We ran r2SCAN+rVV10 on CaSnSe2 in I4_1/amd and found that its density is 4.95 g/cm3 and its cohesive energy is 4.14 eV per atom.

We ran r²SCAN on chalcopyrite silver aluminium telluride (110) and found that its specific surface energy is 0.32 J m-2.

We ran r²SCAN on CoGa3 in Cmmm and found that its magnetization M is 0.00 μB per atom.

When the (100) surface of CaTbFeCoSi4 in P21/m is calculated with r²SCAN, the work function Φ is 2.60 eV.

We ran an optimally tuned hybrid (PBE-based) on TlAsO2 in Pbcm and found that its SR exact-exchange weight from optimal tuning is 20.9 % and its spread of the Wannier function used for tuning is 1.58 Å².

We ran r2SCAN+D4 on HfMo6S14Br6Cl6 in R-3m and found that its B0 is 21 GPa.

When Rb2Os2O9 in C2/m is calculated with r²SCAN (remark: the crystal is unstable), the energy cost of O2 loss is -0.10 eV per molecule.

We ran r²SCAN on Ra2Pa2O7 in Imma and found that its V/N is 18.4 Å3/atom.

When In3SeS2 in Cmcm is calculated with r2SCAN+rVV10, the rigidity modulus is 16 GPa and the Young's modulus is 41 GPa.

When Cs2AuI5 in I4mm is calculated with r2SCAN+rVV10, the V/N is 45.6 Å3/atom.

When RhIn2 in Cmcm is calculated with r²SCAN, the formation enthalpy is -0.37 eV per atom.

When LiCu3Rh6O12 in P-31m is calculated with r²SCAN, the density is 6.58 g/cm3, the formation energy with respect to competing phases is 57 meV atom⁻¹, the cohesive energy is 4.54 eV per atom and the DOS at the Fermi level is 0.43 per eV per atom.

When Cd27Te19Se8 in F-43m is calculated with r2SCAN+rVV10, the magnetization M is 0.00 μB per atom.

We ran r²SCAN on NaLiHfZr3N6 (2-1-14) in P3_112 and found that its IP is 4.06 eV.

When K2Cu2PtS4 in C2/m is calculated with r²SCAN, the rigidity modulus is 27 GPa and the Young's modulus is 70 GPa.

We ran r²SCAN on Li3NbO4 in I-42m and found that its magnetization M is 0.00 μB per atom.

We ran r2SCAN+rVV10 on La3WO6Cl3 in P6_3/m and found that its calculated energy band gap is 3.58 eV. Experimentally, it has an optical gap of 3.84 eV (powder, diffuse reflectance).

We ran r²SCAN on La2Tm3Ru2 (100) in C2/c (another cut of the same face) and found that its work function Φ is 2.76 eV.

When Mg17Ta8N24 in C2/m is calculated with GGA-PBEsol, the formation enthalpy is -1.07 eV per atom.

When K2HF in R-3m is calculated with HSE, the calculated Eg (direct) is 5.66 eV.

We ran r²SCAN on Mg2Ti5ReN8 in Immm and found that its V/N is 9.5 Å3/atom.

When Tm3Pt3Ga8 in Immm is calculated with r²SCAN, the formation enthalpy is -0.83 eV per atom.

We ran r²SCAN on dilithium chromate (Li2CrO4) in R-3 and found that its B0 is 50 GPa.

We ran r²SCAN on AlV3O6 (21-34) in R-3 and found that its specific surface energy is 1.41 J m-2.

We ran spin-polarised G₀W₀@r2SCAN (with r2SCAN+U's spin-orbit coupling added) on NiAlO(AsO4) in C2/c (start: r²SCAN) and found that its fundamental gap from one-shot GW on top of r2SCAN with SOC included is 4.98 eV, its splitting between majority- and minority-spin CBMs in r²SCAN-based G0W0 with spin-orbit interaction is 0.00 eV and its energy of the lowest unoccupied d level above the conduction band minimum (G0W0 on r2SCAN, with SOC) is 0.00 eV.

When La4BiAs3 in I4/mmm is calculated with r2SCAN+rVV10, the rigidity modulus is 41 GPa and the Young's modulus is 101 GPa.

We ran r²SCAN on a V_Nb (q = 0) center in Nb2OsB2 in P4/mnc and found that its change in net magnetic moment per vacancy is 0.00 μ_B.

When Ag2ZnTiS4 (110) in I-4 is calculated with r²SCAN, the specific surface energy is 0.52 J m-2.

When Ba2MgTe3 in Pnma is calculated with r²SCAN, the B0 is 31 GPa.

When ScRu2Ga (311) in Fm-3m is calculated with r²SCAN, the work function Φ is 3.47 eV.

We ran r2SCAN+rVV10 on Ba2Sr2MgCdMo2O12 (0001) in R-3 and found that its specific surface energy is 1.30 J m-2.

When Hf3Te in P4/nmm is calculated with r2SCAN+rVV10, the density is 11.56 g/cm3, the cohesive energy is 6.03 eV per atom and the DOS at the Fermi level is 0.857 per eV per atom.